Computed values

## hcp In (P63/mmc)
vdW-DF3-opt2 results
volume per atom: 27.2 Å3/atom
experiment: In (I4/mmm): volume = 25.49 Å³/atom (diffraction)

## YZr2N3 (I4/mmm), +0.5% biaxial strain in the (001) plane
DFT-PBEsol results
volume per atom: 12.6 Å3/atom

## LiAlI4 (lithium aluminum iodide) (I-4, no. 82), (100) biaxial strain, ε = -1.5%
r2SCAN+D3(BJ)-ATM results
volume per atom: 38.5 Å3/atom

## Nb6PdGa (Pm-3, no. 200)
DFT (r2SCAN) results
volume per atom: 17.2 Å3/atom

## Zn3STe2 (Cc, no. 9)
DFT-PBEsol results
volume per atom: 24.7 Å3/atom

## NiCN2 (nickel cyanamide) (P-6m2, no. 187), at 4 GPa
PET-OMat-S (machine-learned potential) results
volume per atom: 9.6 Å3/atom
experiment: NiCN2 (P63/mmc) at ambient pressure: volume = 9.98 Å³/atom (293 K, diffraction)

## B2 ruthenium monoaluminide
DFT (r2SCAN) results
volume per atom: 13.3 Å3/atom
experiment: volume = 13.39 Å³/atom (diffraction)

## RuIn3 (P42/mnm), +1.6% uniaxial strain along [110]
rMS-RPBEl results
volume per atom: 22.7 Å3/atom